{"formula": "NbSbO5", "sg": "No. 129", "xc": "PET-MAD-S 1.6 (machine-learned potential)", "V/N [Å³/atom]": 14.2}
{"formula": "intermetallic CrPt4Zn", "sg": "No. 123", "xc": "PET-OMat-S (machine-learned potential)", "remark": "not the ground state", "lowest zone-center optical phonon frequency (negative if imaginary) [cm-1]": 59.09}
{"formula": "calcium cadmium sulfide (CaCd2S3)", "sg": "No. 12", "case": "on the lattice of CaMg2S3", "xc": "DFT (PBEsol)", "speed of sound (shear waves, polycrystal) [km/s]": 2.824, "Debye temperature from elastic constants [K]": 352.9}
{"formula": "C4H6AuF6N2P", "sg": "Pa-3", "case": "-1% uniaxial strain along [110]", "xc": "r²SCAN+D3(BJ)", "uniaxial stress (tension positive) [GPa]": -0.173}
{"formula": "Al5In2As4Sb3", "sg": "No. 160", "case": "+0.75% uniaxial strain along [0001]", "xc": "PET-OMat-S (machine-learned potential)", "V/N [Å³/atom]": 28.0}
{"formula": "XeC2O4F2", "sg": "No. 12", "case": "at 6 GPa", "xc": "DFT (LDA)", "computed minimum direct band gap [eV]": 2.749}
{"formula": "Ti3Se2Te4", "sg": "No. 164", "xc": "r²SCAN+D3(BJ)", "formation enthalpy [eV per atom]": -0.97}
{"formula": "intermetallic TiCo2Sn", "sg": "No. 123", "case": "+1% biaxial strain in the (001) plane, other dimensions held", "xc": "PBEsol+DMFT", "maximum PM-phase persistent d-shell moment [μB]": 0.478, "maximum equal-time d-shell moment [μB]": 1.604, "m*/m_band": 1.790}
{"formula": "intermetallic Pd2NiIn4", "sg": "No. 166", "xc": "DFT (PBEsol)", "V/N [Å³/atom]": 19.8}
{"formula": "tungsten molybdenum oxide (WMoO6)", "sg": "No. 160", "xc": "DFT (PBEsol)", "CBM effective mass [m_e]": 0.82}
{"formula": "intermetallic Ti7Sn4", "sg": "No. 166", "xc": "DFT (PBEsol)", "electronic DOS in a window of about ±0.4 eV centered on the Fermi energy [states/eV per atom]": 1.039}
{"formula": "rutile MgF2", "sg": "P42/mnm", "case": "-2% biaxial strain in the (001) plane", "xc": "optB88-vdW", "V/N [Å³/atom]": 11.0, "measured": "unstrained MgF2 (P42/mnm): volume 10.73 Å³/atom (diffraction)"}
{"formula": "FeSrSb2O6", "sg": "No. 146", "case": "on the lattice of CaFeSb2O6", "xc": "PBEsol+SOC", "magnetic moment [μ_B/atom]": 0.40}
{"formula": "ZnTe", "sg": "P6422", "case": "-3.6% biaxial strain in the (11-20) plane, other dimensions held", "xc": "DFT (r2SCAN)", "CBM effective mass [m_e]": 0.24, "measured": "unstrained ZnTe (F-43m): electron mass 0.12 m_e (weighted average over directions)"}
{"formula": "lead tin zinc selenide (PbSnZnSe3)", "sg": "No. 44", "xc": "SevenNet-0 (machine-learned potential)", "lowest zone-center optical phonon frequency (negative if imaginary) [cm-1]": -91.72}
{"formula": "Zn3SeTe2", "sg": "No. 21", "case": "+1.5% biaxial strain in the (001) plane", "xc": "HLE17", "hole effective mass (harmonic mean over directions) [m_e]": 0.311}
{"formula": "intermetallic Pt5Ag4", "sg": "No. 87", "xc": "EAM (force field)", "V/N [Å³/atom]": 15.7}
{"formula": "cesium sodium palladium hydride (Cs3NaPd2H4)", "sg": "No. 38", "xc": "DFT (r2SCAN)", "remark": "without LO-TO splitting", "highest-frequency Γ mode without LO–TO splitting [cm-1]": 1714}
{"formula": "CdMgTeSe", "sg": "No. 123", "xc": "PBEsol+D3(BJ)", "computed band gap Eg [eV]": 0.00}
{"formula": "zinc mercury sulfide (Zn5HgS6)", "sg": "No. 1", "xc": "PBEsol+D3(BJ)", "remark": "doubtful: it includes the strain energy of another functional's geometry", "formation enthalpy [eV per atom]": -0.64}
{"formula": "intermetallic BaLa2Ir", "sg": "No. 166", "xc": "LDA (VWN)", "electronic DOS in a window of about ±0.2 eV centered on the Fermi energy [states/eV per atom]": 0.911}
{"formula": "C27H20OSe2", "sg": "No. 2", "xc": "HSE06+D3", "V/N [Å³/atom]": 10.7, "measured": "volume 11.08 Å³/atom (298 K, diffraction)"}
{"formula": "hafnium titanium cobalt silicide (HfTiCoSi2)", "sg": "No. 119", "xc": "DFT (r2SCAN)", "remark": "doubtful; without LO-TO splitting", "highest-frequency Γ mode without LO–TO splitting [cm-1]": 553}
{"formula": "MgCdCo2Ni2In2", "sg": "P-4m2", "case": "at 2 GPa", "xc": "hybrid DFT (HSE06)", "electronic DOS in a window of about ±0.2 eV centered on the Fermi energy [states/eV per atom]": 0.294, "spin polarization near EF [%]": -11.94, "largest local magnetic moment (spin contribution) [μB]": 1.819}